DFT-PBEsol gives Sn2Si (space group I4_1/amd) a ΔH_f of 0.15 eV/atom. Measurements on TiSi (Pnma) find a formation enthalpy of -159 kJ/mol. vdW-DF-C09 predicts that TiSi (space group Fm-3m) has a ΔH_f of -0.48 eV/atom. DFT (LDA) gives MoWGe2Si2 (space group P4mm) a ΔH_f of -0.30 eV/atom. DFT-PBEsol predicts that In2NP (space group R3m) has a ΔH_f of 0.06 eV/atom. r2SCAN+rVV10 gives ZnIr2Zr (space group Fm-3m) a ΔH_f of -0.75 eV/atom. r2SCAN+SOC predicts that TiMoHf2N4 (space group I4/mmm) (remark: doubtful: it includes the strain energy of another functional's geometry) has a ΔH_f of -1.47 eV/atom. PET-OMAD-S (machine-learned potential) gives MoSi3C4 (space group P3m1) a ΔH_f of 0.02 eV/atom. DFT-r2SCAN gives TaTiSi2 (space group R-3m) a ΔH_f of -0.28 eV/atom. DFT (LDA) predicts that Sc3PbS4 (space group Pm-3m) has a ΔH_f of -1.55 eV/atom. DFT-PBEsol predicts that B2AsN (space group P-4m2) has a ΔH_f of 0.02 eV/atom. PET-MAD-S 1.6 (machine-learned potential) gives InScN2 (space group P4/mmm) a ΔH_f of -1.05 eV/atom. In the lab, ZnY (Pm-3m) shows a formation enthalpy of -0.4653 eV/atom (powder, 298 K, zinc vapour pressure by dew point). DFT-PBEsol gives CsCl-type ZnY a ΔH_f of -0.36 eV/atom. DFT-r2SCAN predicts that AuRu (space group P-6m2) has a ΔH_f of 0.55 eV/atom. DFT-PBEsol gives AlIn2NAs2 (space group I-4m2) a ΔH_f of -0.09 eV/atom. revTPSS gives HfPtSi (space group F-43m) a ΔH_f of -0.97 eV/atom. RPBE predicts that Mg4TlAg3 (space group Im-3m) has a ΔH_f of -0.16 eV/atom.